First-principles data

We ran vdW-DF-C09 on Pt5PdS12 in C2/m, No. 12 (uniaxial strain ∥ [100]: +1.6%, transverse dimensions constant) and found that its theoretical lowest direct bandgap is 0.737 eV.
When SrAgTeBr in P4/nmm, No. 129 (with the lattice vectors of SrAgTeCl) is calculated with r2SCAN0, the theoretical lowest direct bandgap is 3.306 eV.
We ran CAM-B3LYP on MgInAlSe4 in I-4, No. 82 and found that its theoretical lowest direct bandgap is 5.449 eV.
We ran TASK on brownmillerite-type Sr2In2O5 and found that its theoretical lowest direct bandgap is 2.437 eV.
When scheelite-type CaMoO4 is calculated with DD-r2SCANH, the theoretical lowest direct bandgap is 5.832 eV. In the lab, it shows a band gap of 3.87 eV (powder, optical band gap).
We ran optPBE-vdW on TiGeO4 in Cm, No. 8 and found that its theoretical lowest direct bandgap is 2.752 eV.
We ran GLLB-SC on GeS2 in I-42d, No. 122 (+2% biaxial strain parallel to (100), zero out-of-plane strain) and found that its theoretical lowest direct bandgap is 4.444 eV.
We ran DFT-HSE06 on Cd5Hg2Se7 in R3m, No. 160 and found that its theoretical lowest direct bandgap is 0.811 eV.
When Sn2SeTe in Pmn21, No. 31 is calculated with HSE12, the theoretical lowest direct bandgap is 1.315 eV.
When SnO in Pca21 (+1.5% uniaxial strain along [100]) is calculated with DFT-HSE06, the theoretical lowest direct bandgap is 2.643 eV, the directional harmonic mean hole mass ⟨1/m_h*⟩⁻¹ is 0.757 m₀ and the median energy of optical transitions is 5.037 eV. In the lab, unstrained SnO (P4/nmm) shows a smallest direct gap of 2.5 eV.
When Cs2PdS2 in Cmc21, No. 36 is calculated with PBE0, the theoretical lowest direct bandgap is 3.253 eV.
When Na3Ag3As2 in R-3m, No. 166 (+3.6% uniaxial deformation along [1-100]) is calculated with revTPSS, the theoretical lowest direct bandgap is 0.541 eV.